DFT results

With r2SCAN-L, we obtain for orthorhombic platinum monosilicide an average volume per atom of 15 Å3/atom. As measured, it has a volume of 14.79 Å³/atom (diffraction). With WC, we obtain for CuLa2Si [#25] a density of states N(E) averaged over approximately EF ± 0.2 eV of 0.765 states/eV per atom and an average vF of 2.494 10⁵ m/s. With PBEsol, we obtain for MnPbTi [#194] (remark: doubtful) an average volume per atom of 17 Å3/atom. With HSE06, we obtain for Al2Ga2La [#139] a density of states N(E) averaged over approximately EF ± 0.2 eV of 0.375 states/eV per atom. With HSE06, we obtain for Fe3LiNa2O6 [#12] a net magnetization of 1.2 μB/atom. With mBEEF, we obtain for NbRu2Ta2W [#65] an average volume per atom of 16 Å3/atom. With PET-OMAD-S (machine-learned potential), we obtain for Cd2MgS2Te [#156] (at 3 GPa) (remark: without LO-TO splitting) a highest Γ-point phonon frequency of 322 cm^-1. Calculations on CuMoTiV [#216] with PBEsol yield a Debye temperature derived from elastic moduli of 376.9 K.